Calculations on Cs2CuSbBr6 (space group P3m1) with HSEsol yield a calculated energy band gap of 2.87 eV.
Calculations on Re₂Be₃Si (space group P6₃/mmc, #194) with r2SCAN meta-GGA yield a shear modulus G of 144 GPa and a tensile modulus of 364 GPa.
Calculations on Cu₄WSe₅ (space group I-4, #82) with r²SCAN+rVV10 yield a compression modulus of 12 GPa.
Calculations on K2CoSnO4 (space group I-4) with r²SCAN+U yield a V/N of 16.4 Å³ per atom.
Calculations on U5CN3 (space group R3m) with r2SCAN meta-GGA yield an E_f of -0.96 eV/atom.
With HSE06 hybrid DFT, we obtain for LuOBr (space group P4/nmm, #129) a calculated energy band gap of 5.50 eV.
Calculations on LuPb2 (space group I4/mmm) (no spin) with r2SCAN meta-GGA yield a density of 11.68 g/cm^3, a cohesive energy of 3.51 eV/atom and a total DOS at the Fermi energy of 0.86 per eV per atom.
Experiment gives Tl2Te3 (C2/c) a formation enthalpy of -90.2 kJ/mol (at 298 K, by electromotive force measurements). With r²SCAN+rVV10, we obtain for Tl₂Te₃ (space group C2/c, #15) an E_f of -0.22 eV/atom.